First-principles data

| Crystal | Space group | System | Functional | Result | lab value |
|---|---|---|---|---|---|
| double perovskite ReBa2NaO6 | - | - | DFT (r2SCAN) | volume 14.3 Å³/atom | volume 14.18 Å³/atom (diffraction) |
| β-PtO2 | #58 | temperature: 300, grain: 20, mass of: O, mass: 64.0 | Boltzmann equation in the hybrid HSE06, with O's mass set to 64 | mean lattice thermal conductivity at 300 K by the Boltzmann equation in HSE06, with one element's mass changed 26.21 W/(m K); lattice thermal conductivity in its best direction at 300 K by the Boltzmann equation in HSE06, with one element's mass changed 34.87 W/(m K); lattice thermal conductivity in its worst direction at 300 K by the Boltzmann equation in HSE06, with one element's mass changed 21.80 W/(m K); ratio of the best direction's lattice thermal conductivity to the worst's at 300 K by the Boltzmann equation in HSE06, with one element's mass changed 1.60; mean lattice thermal conductivity with one isotope of each element at 300 K by the Boltzmann equation in HSE06, with one element's mass changed 26.45 W/(m K); mean width of the phonons, as a share of their frequency, at 300 K by the Boltzmann equation in HSE06, with one element's mass changed 0.82 % | - |
| MgZnO2 | Pmc21 | - | DFT (r2SCAN) | share of the positive part of the expansion at 300 K that modes with a negative Grüneisen parameter cancel, by r2SCAN 17 %; mean linear thermal expansion at 300 K in the full quasi-harmonic approximation by r2SCAN 4.7 10⁻⁶/K; thermoelastic relaxation strength at 300 K by r2SCAN 2.91 parts per thousand | - |
| orthorhombic Al2MgGeN4 | #31 | - | the Bethe-Salpeter equation (on r²SCAN's bands) | binding energy of the lowest singlet exciton by the Bethe-Salpeter equation 0.193 eV; height of the first bright exciton above the lowest singlet 0.000 meV; separation of the lowest singlet from the first that isn't dark 0.000 meV | - |
| KSbB2O6 | Cc | - | hybrid DFT (HSE06) | theoretical least direct gap 5.24 eV | - |
| orthorhombic Al5Cu5Sr2 | #65 | (100) face | DFT (r2SCAN) | work function 3.68 eV | - |
| trigonal RhPBr2 | #156 | - | HSE06+D3 | net moment 0.00 μB/atom | - |
| hexagonal Ga2Cu3Ca | #191 | - | DFT (r2SCAN) | net moment 0.00 μB/atom | - |
| orthorhombic SiSe | #63 | - | r²SCAN+D4 | energy of formation -0.33 eV/atom | - |
| orthorhombic Gd2SrO4 | #62 | - | a learned potential, harmonic, on a structure that the potential relaxed and DFT didn't | lowest optical phonon at Γ (negative if imaginary) by a learned potential 56 cm⁻¹; highest phonon at Γ without the LO shift by a learned potential 580 cm⁻¹; lowest phonon among the waves that double the cell (negative if imaginary) by a learned potential 35 cm⁻¹; most imaginary phonon (negative, or 0 if there is none) by a learned potential 0 cm⁻¹; top of the phonon spectrum by a learned potential 585 cm⁻¹; mean phonon frequency by a learned potential 265 cm⁻¹ | - |
| tetragonal SnAlMn | #129 | - | DFT (r2SCAN) | net moment 0.00 μB/atom | - |
| CdIn4P4S | R3m | - | r²SCAN+rVV10 | volume 25.4 Å³/atom | - |
| orthorhombic PtCuSbS3 | #19 | - | DFT (r2SCAN) | theoretical band gap 0.75 eV | - |
| tetragonal Nb2Ti2BaO6 | #123 | - | hybrid DFT (HSE06) | volume 12.4 Å³/atom | - |
| BiF3 | Pnma | no spin | r²SCAN+rVV10 | density 8.35 g/cm³; cohesive energy 3.97 eV/atom | BiF3 (cubic, Fm-3m): density 8.3 g/cm³ (298 K); BiF3 (phase not stated): cohesive energy 3.47 eV per atom (heats of formation) |
| Li3Ho5S8 | R-3m | - | r²SCAN, with independent particles | film's extinction coefficient k at 365 nm 0.11; film's refractive index n at 365 nm 2.62 | - |
| monoclinic Mo3BaO10 | #14 | - | r²SCANh | volume 13.8 Å³/atom | - |
| triclinic SbAs3Se6 | #2 | - | r²SCAN+rVV10 | net moment 0.00 μB/atom | - |
| cubic AuIrTi6 | #200 | (321) face | DFT (r2SCAN) | surface energy 2.20 J/m2 | - |
| Fe2P-type Mn2P | - | - | r²SCAN, with independent particles | film's extinction coefficient k at 193 nm 1.87; film's refractive index n at 193 nm 2.02 | - |
| tetragonal Ga3RhYGe | #107 | - | phonons alone in r²SCAN, at 300 K | mean free path of electrons at 300 K in r2SCAN, with any correction for spin-orbit coupling 6.7 nm; phonon-limited resistivity at 300 K 33.12 μΩ cm | - |
| orthorhombic La2Sr2O5 | #64 | - | DFT (r2SCAN) | net moment 0.00 μB/atom | - |
| Zn3O(SO4)2 | P21/m | - | DFT (r2SCAN) | density 3.89 g/cm³; energy above competing phases 5 meV/atom; cohesive energy 4.10 eV/atom | - |
| Lu3BO6 | Cmc21 | - | Boltzmann equation in r²SCAN | share of the lattice thermal conductivity that is tunnelling between modes at 300 K by the Boltzmann equation in r2SCAN 6.59 %; ratio of the lattice thermal conductivity in r2SCAN at 300 K in the best direction to that in the worst 2.4; lattice thermal conductivity in r2SCAN at 300 K in the worst direction 3.27 W/(m K); mean width of the phonons, as a share of their frequency, in r2SCAN at 300 K 1.6 %; mean lattice thermal conductivity at 300 K by the Boltzmann equation in r2SCAN 5.32 W/(m K) | - |